Calculated properties

Calculations on the (100) face of γ-P3N5 (5.2-Å-thick slab) with WC yield an ionization energy of 5.39 eV.
With SCAN, we obtain for the (100) face of ordered Zr0.5Hf0.5O2 in I-4m2, no. 119 (8.1-Å-thick slab) an ionization energy of 7.06 eV.
With rev-vdW-DF2, we obtain for the (110) surface of zinc-blende ZnS in F-43m (7.6 Å film) an ionization energy of 6.21 eV. When it is measured, the ionisation energy is 7.5 eV ((110) face, photoemission).
With HSEsol, we obtain for the (11-20) face of ZnSiN2 in P3m1, no. 156 (7.6-Å-thick slab) an ionization energy of 5.97 eV.
With HSE06@PBE, we obtain for the (10-10) surface of Ga3AlIn2N6 in P31m (14.8 Å film) an ionization energy of 6.27 eV.
Calculations on the (11-20) surface of BaSrF4 in R-3m (8.6 Å film) with DFT (LDA) yield an ionization energy of 6.83 eV.
With DFT-r2SCAN, we obtain for the (110) face of zinc-blende AlAs in F-43m, no. 216 (10.1-Å-thick slab) an ionization energy of 5.61 eV. Measurements on AlAs (F-43m) find an ionisation energy of 6 eV.
Calculations on the (010) face of SnPbSTe in Cm, no. 8 (8.8-Å-thick slab) with WC yield an ionization energy of 4.60 eV.
Calculations on a two-dimensional crystal of β-GaSe in P6_3/mmc, no. 194 (number of layers: 1) with optB86b-vdW yield an ionization energy of 6.01 eV. Experiment gives GaSe (P-6m2) an ionisation energy of 5.4 eV (ultraviolet photoemission in ultrahigh vacuum).
Calculations on the (010) face of Ta2O5 in Pmmn, no. 59 (6.6-Å-thick slab) with HSE06@PBE yield an ionization energy of 6.84 eV.
With DFT-PBE, we obtain for the (110) face of SiO2 in I-4, no. 82 (18.8-Å-thick slab) an ionization energy of 8.10 eV. In experiments on SiO2 (amorphous), the ionisation energy is 9.4 eV.
With rev-vdW-DF2, we obtain for a two-dimensional crystal of orpiment (As2S3) (2L) an ionization energy of 5.92 eV.
Calculations on a two-dimensional crystal of Sb2Se2Te in R3m, no. 160 (2L) with HSE06@PBE (remark: doubtful) yield an ionization energy of 4.61 eV.
Calculations on the (001) face of pyrite-type GeO2 (4.8-Å-thick slab) with DFT (LDA) yield an ionization energy of 7.74 eV.
With RPBE, we obtain for a (110) thin film of InP (approx. thickness 8 Å, Sb instead of the outermost P) an ionization energy of 4.11 eV.
With PBE+D3(BJ), we obtain for a two-dimensional crystal of SnPtS2Se2 in Pm, no. 6 (3L) (remark: doubtful) an ionization energy of 5.94 eV.
With rev-vdW-DF2, we obtain for the (110) face of HfSnS4 in Imma, no. 74 (7.7-Å-thick slab) an ionization energy of 6.37 eV.
Calculations on a (10-10) thin film of AlN (approx. thickness 8 Å, In instead of the outermost Al) with HSE06@PBE yield an ionization energy of 5.60 eV.
Calculations on the (110) face of rock-salt RbH in Fm-3m, no. 225 (6.3-Å-thick slab) with r²SCAN+rVV10 yield an ionization energy of 3.23 eV.
Calculations on a sheet of SnSSe with DFT (LDA) yield an ionization energy of 6.40 eV.
Calculations on the (010) surface of Ge2SiN4 in P21/m (4.5 Å film) with DFT (LDA) yield an ionization energy of 6.26 eV.
Calculations on the (11-20) surface of CdZnSe2 in R3m (8.1 Å film) with revPBE yield an ionization energy of 5.59 eV.
Calculations on the (10-10) face of wurtzite MgO (11.4-Å-thick slab) with DFT-PBEsol yield an ionization energy of 5.47 eV. In the lab, MgO (Fm-3m) shows an ionisation energy of 6.7 eV (MIES).
With HSE06@PBE, we obtain for the (100) face of monoclinic GaAlO3 (5.9-Å-thick slab) an ionization energy of 8.55 eV.